Computed values

mBEEF run on InGaB2Sb4 [Amm2] finished: V/N = 24 Å³/atom
WC run on ordered Ba0.5Ca0.5O2 [Cmmm] finished: V/N = 14 Å³/atom
DFT (r2SCAN) run on CaYGe2 [Amm2] finished: V/N = 23 Å³/atom
DFT (r2SCAN) run on Na2ScCl5 [P4/mmm] finished: V/N = 29 Å³/atom
HSE06+D3(BJ) run on MoSbBi [I4/mmm], external pressure of 2 GPa finished: V/N = 22 Å³/atom
rev-vdW-DF2 run on Sr4NiAu [P4/mmm] finished: V/N = 34 Å³/atom
vdW-DF-cx run on molybdenum dinitride [P-6m2], external pressure of 4 GPa finished: V/N = 9 Å³/atom
PET-MAD-S 1.6 (machine-learned potential) run on wurtzite-derived Mg2SbN3 finished: V/N = 14 Å³/atom
hybrid DFT (HSE06) run on La3SnO2 [Fmmm] finished: V/N = 24 Å³/atom
r2SCAN+rVV10 run on Ge3Te4 [R-3m] finished: V/N = 27 Å³/atom
DFT (r2SCAN) run on ordered Ru5Si0.5Ge0.5 [C2/m] finished: V/N = 14 Å³/atom
DFT (PBEsol) run on YMoC2 [P63/mmc] finished: V/N = 12 Å³/atom
DFT (r2SCAN) run on TiPO4 [Cmcm] finished: V/N = 11 Å³/atom [experiment: volume = 11.09 Å³/atom (diffraction)]
DFT (r2SCAN) run on AgMn2AlO4 [I-42m] (remark: not the ground state) finished: V/N = 13 Å³/atom
DFT (r2SCAN) run on BaHfAs2O8 [C2/m] finished: V/N = 16 Å³/atom
hybrid DFT (HSE06) run on Cs4BaSr3Bi4 [I-42m], +1.6% biaxial strain parallel to (001) finished: V/N = 53 Å³/atom